First-principles data

We ran SevenNet-l3i5 (machine-learned potential) on NbW3Ni4Ge4 (space group Pm) and found that its volume is 14 Å³/atom.
When scheelite LiLuF$_{4}$ is calculated with PET-MAD-S 1.6 (machine-learned potential), the volume is 11 Å³/atom.
When ZrRhAl$_{5}$ (space group P4/mmm) ((100)-plane biaxial strain: -0.8%) is calculated with r²SCAN, the volume is 17 Å³/atom.
When Ti4Mn3Fe (space group I4/mmm) (I4/mmm order with 42% unlike pairs) is calculated with MACE-MPA-0 (machine-learned potential), the volume is 13 Å³/atom.
When CsLiOsO$_{4}$ (space group I$\bar{4}$) is calculated with MACE-MPA-0 (machine-learned potential), the volume is 21 Å³/atom.
When BaPbAl$_{4}$S$_{8}$ (space group P422) ((100)-plane biaxial strain: -1.5%) is calculated with PBEsol, the volume is 23 Å³/atom.
We ran r²SCAN on Mn$_{5}$Ni (space group P$\bar{6}$2m) and found that its volume is 10 Å³/atom.
We ran PET-MAD-S 1.6 (machine-learned potential) on W3MoSi2 (space group Fmm2) and found that its volume is 14 Å³/atom.
When NaBeAs (space group P6$_{3}$/mmc) is calculated with LDA, the volume is 18 Å³/atom. In the lab, NaBeAs (P63/mmc) shows a volume of 18.85 Å³/atom (diffraction).
When VFeCoGa (space group P42/mmc) is calculated with r²SCAN, the volume is 12 Å³/atom.
When In$_{5}$N$_{4}$P (space group R3m) is calculated with MACE-MPA-0 (machine-learned potential), the volume is 18 Å³/atom.
We ran PET-OMat-S (machine-learned potential) on BaZnMnO$_{4}$ (space group Fmm2) and found that its volume is 14 Å³/atom.